rhombohedral V2WTa2C5 in #160
functional: r2SCAN+rVV10
electronic density of states near the Fermi level (within about 0.4 eV): 0.453 states/eV per atom

trigonal ZrTi2N3 in #164, oxygen dopant on a nitrogen site (O_N) (site 4 of 4), 1 in 24
functional: r2SCAN
cell length a: 3.076 angstrom
unit cell dimension c: 15.14 angstrom
average distance from the impurity site to the 6 nearest atoms: 2.302 angstrom
relative change in volume per atom: -0.058 %

powellite (CaMoO4), tantalum dopant on a calcium site (Ta_Ca), 1 in 4
functional: HSE06
calculated widest band gap in the vicinity of the Fermi level: 1.853 eV
calculated ε(lowest unoccupied) − ε(highest occupied): 0.691 eV
M_tot per cell: 2.991 μ_B
highest spin moment of any atom: 0.837 μ_B
experiment: undoped CaMoO4 (I41/a): band gap = 4.76 eV (single crystal, optical absorption edge)

rhombohedral ScBi2InO6 in #146, cadmium dopant on a scandium site (Cd_Sc), 25% Cd
functional: BLYP
M_tot per cell: 0.998 μ_B
highest spin moment of any atom: 0.151 μ_B